DFT results

With r2SCAN+SOC, we obtain for p-type carriers in WK2O4 [C2/m, monoclinic] a thermopower at 600 K for a doping level of 1e+18 cm⁻³ of 740 μV K⁻¹, a thermopower at 600 K for a doping level of 1e+19 cm⁻³ of 542 μV K⁻¹, a thermopower at 600 K for a doping level of 1e+20 cm⁻³ of 345 μV K⁻¹ and a thermopower at 600 K for a doping level of 1e+21 cm⁻³ of 157 μV K⁻¹.
Calculations on SrBaSeS [R3m, rhombohedral] with r2SCAN and r2SCAN+rVV10 yield a maximum polar LO phonon wavenumber of 253 1/cm.
Calculations on holes in chalcopyrite ZnSiAs2 [I-42d] with HSE06+SOC yield a thermopower at 600 K for a doping level of 1e+18 cm⁻³ of 549 μV K⁻¹, a thermopower at 600 K for a doping level of 1e+19 cm⁻³ of 357 μV K⁻¹, a thermopower at 600 K for a doping level of 1e+20 cm⁻³ of 191 μV K⁻¹ and a thermopower at 600 K for a doping level of 1e+21 cm⁻³ of 80 μV K⁻¹.
With r2SCAN+U, we obtain for MnZnLa2O6 [C2/m, monoclinic] a minimum manganese–oxygen bond distance d_min of 1.90 angstrom, a minimum zinc–oxygen bond distance d_min of 2.06 angstrom and a minimum lanthanum–oxygen bond distance d_min of 2.39 angstrom.
Calculations on RhB [P6_3/mmc, hexagonal] with r²SCAN yield a dν/dP of the highest-wavenumber mode of 4.9 cm-1/GPa, a Grüneisen parameter γi of the highest-wavenumber mode of 2.50, a minimum mode Grüneisen parameter for frequencies at or above 50 cm-1 of 1.77 and a B of 291 GPa.
With r²SCAN, we obtain for MnP-type PdGe a resistivity at 300 K with current parallel to a of 14 μΩ·cm, a b-axis resistivity at 300 K of 15 μΩ·cm and a ρ (I ∥ c) at 300 K of 18 μΩ·cm. Experimentally, PdGe (Pnma) has a resistivity of 13 μΩ cm (grown by annealing Pd film on undoped Ge(001)) and a resistivity of 30 μΩ cm (film, 295 K).
Calculations on MgFe2PdO6 [R3] with r2SCAN+U and HSE06 yield a piezoelectric stress coefficient e33 maximized over crystal orientation of 0.29 C/m2, a longitudinal piezoelectric d constant maximised over direction of 2.2 pC/N, a maximum shear piezoelectric response d_shear of 3.3 pC/N, a hydrostatic d coefficient magnitude of 0.2 pC/N, a piezoelectric voltage constant g33 maximized over crystal orientation of 15.1 mV m/N and a maximum piezoelectric coupling k² for the thickness mode of 0.2 %.
Calculations on NbGa3Ca3Si2O14 [P321, trigonal] with r²SCAN (remark: signs depend on the cell's orientation) yield a piezoelectric stress coefficient e11 of -0.21 C/m2 and a piezoelectric stress coefficient e14 of 1.10 C/m2.
With r2SCAN+rVV10, we obtain for AgLaSrSe3 [Pnma, orthorhombic] (for T = 300 K) a median free path ℓ of the phonons that carry heat of 18 nm, a median heat-carrier speed of 1.7 km/s and a median heat-carrier lifetime of 9.9 ps.
With r²SCAN, we obtain for B8 BeTe a mean atomic volume of 19.4 Å³/atom.
With r²SCAN, we obtain for Cu2ZnSiTe2S2 [C2] (at 300 K) a median free path ℓ of the phonons that carry heat of 120 nm, a median heat-carrier speed of 2.4 km/s and a median heat-carrier lifetime of 46 ps.
Calculations on 1T-RhTe2 [P-3m1, trigonal] with r2SCAN+rVV10 yield a phonon contribution to the Helmholtz free energy (T = 50 K) of 23 meV/atom, a phonon contribution to the Helmholtz free energy (T = 100 K) of 17 meV/atom, a phonon contribution to the Helmholtz free energy (T = 200 K) of -7 meV/atom, a phonon contribution to the Helmholtz free energy (T = 298 K) of -43 meV/atom, a phonon contribution to the Helmholtz free energy (T = 600 K) of -198 meV/atom and a phonon contribution to the Helmholtz free energy (T = 1000 K) of -462 meV/atom.